At the Stillinger-Weber (force field) level, HgCd4STe4 (R3m) shows a volume per atom of 31.9 Å^3/atom.
At the mBEEF level, AgMgRhH6 (F-43m) shows a volume per atom of 8.6 Å^3/atom.
According to rev-vdW-DF2, As4Ba3Mg2 (C2/m) (remark: doubtful: the cell isn't fully relaxed) has a volume per atom of 30.3 Å^3/atom.
Experimentally, AgAl (R-3m) has a volume of 17.18 Å³/atom (diffraction). At the DFT-PBEsol level, AgAl (Pm) shows a volume per atom of 16.2 Å^3/atom.
At the DFT-PBEsol level, Ag2Sn (Cmcm) (remark: doubtful: it relaxed to a cell whose proportions differ from the given one's by over 8%) shows a volume per atom of 19.1 Å^3/atom.
According to rVV10, La2H2ClI3 (P3m1) has a volume per atom of 28.2 Å^3/atom.
At the HSEsol level, AuLi2PSe4 (I-42m) shows a volume per atom of 22.2 Å^3/atom.
According to DFT-PBEsol, AgAlTa (Imma) has a volume per atom of 16.0 Å^3/atom.
According to PET-OMAD-S (machine-learned potential), As2Ga3In3Sb4 (Pmm2) has a volume per atom of 29.4 Å^3/atom.
According to DFT (r2SCAN), ordered Ta0.75Nb0.25Ga (Cm) has a volume per atom of 16.2 Å^3/atom.
According to MACE-MPA-0 (machine-learned potential), CrMo5V4 (Amm2) has a volume per atom of 14.4 Å^3/atom.
According to DFT-PBEsol, As6Bi2Sn3 (R3m) has a volume per atom of 24.6 Å^3/atom.